Calculated properties

compound	space group	system	functional	remark	result	measured
tetragonal Ca<sub>4</sub>Ag	I4/m	-	DFT-LDA	-	bulk modulus 24 GPa	-
hexagonal Ti<sub>6</sub>SeO<sub>5</sub>	P-62m	-	DFT (PBEsol)	-	shear modulus (Hill average) 132.4 GPa; Young's modulus (Hill average) 329.9 GPa; highest zone-centre vibration of the computed cell 489.2 cm⁻¹; energy of mixing from TiO and TiSe in the P-6m2 structure 234.4 meV/atom; Poisson's ratio (Hill average) 0.246; longitudinal speed of sound in a polycrystal 8.235 km/s	-
tetragonal Ir<sub>3</sub>Li	P4/mmm	-	r2SCAN meta-GGA	doubtful	density of states within about 0.2 eV of the Fermi level 0.651 states/eV per atom	-
rhombohedral KAlSe<sub>2</sub>	R-3m	-	SCAN	-	mean electron effective mass 0.37 electron masses	-
tetragonal Sn<sub>5</sub>SSe<sub>2</sub>Te<sub>2</sub>	I4mm	lattice parameters set to Pb<sub>5</sub>SSe<sub>2</sub>Te<sub>2</sub> values	HSE06 hybrid DFT	-	mean distance to the nearest neighbour 2.833 Å; mean distance from the Sn site to its 6 nearest neighbours 3.172 Å	-
cubic TaRuBi	F-43m	-	HSE06 hybrid DFT	-	calculated band gap 1.26 eV	-
La6IrO12	R-3	+0.8% uniaxial strain along [0001]	r2SCAN meta-GGA	-	lowest optical phonon at the zone centre (negative if imaginary) 84.32 cm⁻¹	-
monoclinic LaAlSeS	Pm	-	TPSS	-	formation energy -1.45 eV per atom	-
trigonal SrAg<sub>2</sub>Te<sub>2</sub>	P-3m1	-	WC	without LO-TO splitting	highest zone-center phonon frequency 137 cm⁻¹	-
rhombohedral AgAlS<sub>2</sub>	R-3m	+2% (0001) biaxial strain	DD-RSH-CAM	-	calculated smallest direct gap 3.567 eV	unstrained AgAlS2 (chalcopyrite, I-42d): band gap = 3.13 eV
tetragonal Sr<sub>4</sub>SbTe<sub>2</sub>Cl	I4/mmm	-2.4% (100) biaxial strain	TM	-	volume 33.9 Å³ per atom	-
tetragonal BaEu<sub>3</sub>Zn<sub>2</sub>	P4mm	-	PET-OMat-S (machine-learned potential)	-	elastic constant C44 14.61 GPa; Poisson's ratio (Hill average) 0.192; longitudinal speed of sound in a polycrystal 2.586 km/s; transverse speed of sound in a polycrystal 1.597 km/s; elastic Debye temperature 160.8 K	-
tetragonal AgAlSnS<sub>4</sub>	I-4	+1.6% (001) biaxial strain	DFT (PBEsol)	-	energy relative to the unstrained cell 1.147 meV/atom; mean in-plane stress, positive in tension 0.491 GPa	-
tetragonal Sr<sub>2</sub>IrGaN	P4/mmm	-	r2SCAN meta-GGA	-	resistivity times mean free path, ρλ (along c) 8.727 10⁻¹⁶ Ω m²	-
MgSiO3 post-perovskite	Cmcm	-	PET-OMat-S (machine-learned potential)	-	volume 8.4 Å³ per atom	MgSiO3 (Pbca): volume = 10.40 Å³/atom (diffraction)
tetragonal AgIn<sub>3</sub>Sb<sub>2</sub>Te<sub>2</sub>	P-4m2	+2% (001) biaxial strain	PET-OMAD-S+D3(BJ) (machine-learned potential)	-	lowest optical phonon at the zone centre (negative if imaginary) 28.43 cm⁻¹	-